{"compound": "ZrTaCSi", "space_group": "R3m", "method": "AM05", "theoretical band-gap energy [eV]": 0.00}
{"compound": "Sr₆GeN₂S", "space_group": "P4/mmm", "method": "DFT-PBE", "remark": "doubtful: the gap is so narrow that the bands may be crossed or inverted", "theoretical band-gap energy [eV]": 0.10}
{"compound": "Cd₅ZnS₃Se₃", "space_group": "P3m1", "system": "+1% equibiaxial strain in (0001)", "method": "HSE06@PBE", "theoretical band-gap energy [eV]": 1.52}
{"compound": "calcium titanium trioxide (CaTiO₃)", "space_group": "P4mm", "method": "GW (G0W0@LDA)", "theoretical band-gap energy [eV]": 4.28, "lab value": "CaTiO3 (Pnma): band gap 3.2 eV (powder, 295 K, UV-vis absorption)"}
{"compound": "Ti₆InPb", "space_group": "P-6m2", "method": "DFT (LDA)", "theoretical band-gap energy [eV]": 0.00}
{"compound": "RuFe", "space_group": "Cmmm", "method": "DFT-PBEsol", "theoretical band-gap energy [eV]": 0.00}
{"compound": "zinc monoxide (ZnO)", "space_group": "P4₂/mnm", "method": "revPBE", "theoretical band-gap energy [eV]": 0.85, "lab value": "ZnO (phase not stated): band gap 3.37 eV (direct, bulk, approximate)"}
{"compound": "MoW₂O₉", "space_group": "Cmmm", "method": "DFT-PBE", "theoretical band-gap energy [eV]": 0.30}
{"compound": "GeSc₂Te₄", "space_group": "I-4m2", "method": "DFT (r2SCAN)", "theoretical band-gap energy [eV]": 0.42}
{"compound": "montroydite (HgO)", "space_group": "Pnma", "system": "+2.25% shear strain between [001] and [100]", "method": "PBE+D3", "theoretical band-gap energy [eV]": 1.33, "lab value": "unstrained HgO (Pnma): band gap 2.19 eV (photoconductivity)"}
{"compound": "magnesium manganese(III) oxide (MgMn₂O₄)", "space_group": "I4₁/a", "method": "r²SCAN0", "remark": "not the ground state", "theoretical band-gap energy [eV]": 3.64}
{"compound": "RuCo₃NiSi₁₀", "space_group": "Imm2", "method": "DFT (LDA)", "theoretical band-gap energy [eV]": 0.00}
{"compound": "SnGeSi₂O₈", "space_group": "Imm2", "method": "DFT-PBEsol", "theoretical band-gap energy [eV]": 2.60}
{"compound": "MgZnO₂", "space_group": "R3m", "system": "+3% biaxial (0001) strain at constant perpendicular cell length", "method": "HSE06@PBE", "theoretical band-gap energy [eV]": 3.14, "lab value": "Mg0.5Zn0.5O (alloy): band gap 4.5 eV (film, metastable solid solution)"}
{"compound": "CdZn3S2Se2", "space_group": "P3m1", "system": "+2.4% uniaxial strain along [1-100]", "method": "DFT-PBE", "theoretical band-gap energy [eV]": 0.66}
{"compound": "Co2NiSi6", "space_group": "Fmmm", "method": "PBE+D2", "theoretical band-gap energy [eV]": 0.00}
{"compound": "RbKNb₂O₆", "space_group": "P4/mmm", "system": "-0.8% uniaxial deformation along [001]", "method": "DFT-PBEsol", "theoretical band-gap energy [eV]": 1.49}
{"compound": "Sn₃GeS₈", "system": "two-dimensional (2D) nanosheet, uniaxially strained by +1% along a shortest lattice vector", "method": "DFT-PBE", "theoretical band-gap energy [eV]": 1.16}
{"compound": "zirconium(IV) oxide (ZrO₂)", "space_group": "Fm-3m", "system": "at a pressure of 16 GPa", "method": "hybrid DFT (HSE06)", "theoretical band-gap energy [eV]": 5.29, "lab value": "ZrO2 (cubic fluorite, Fm-3m) at ambient pressure: band gap 5.8 eV (indirect)"}
{"compound": "Zn₈S₇Se", "space_group": "Fmm2", "method": "hybrid DFT (HSE06)", "theoretical band-gap energy [eV]": 1.04}
{"compound": "Sn₅STe₄", "space_group": "I4/mmm", "system": "with the lattice vectors of Pb₅STe₄", "method": "vdW-DF-C09", "theoretical band-gap energy [eV]": 0.00}
{"compound": "In₅YN₆", "space_group": "P31m", "method": "hybrid DFT (HSE06)", "theoretical band-gap energy [eV]": 1.43}
{"compound": "MnCo₃", "space_group": "P4/mmm", "system": "+2% equibiaxial strain in (001)", "method": "revPBE", "theoretical band-gap energy [eV]": 0.00}
{"compound": "MgCdZn2Si2O8", "space_group": "C2", "system": "-1.5% biaxial strain in the (010) plane", "method": "DFT-PBEsol", "theoretical band-gap energy [eV]": 2.56}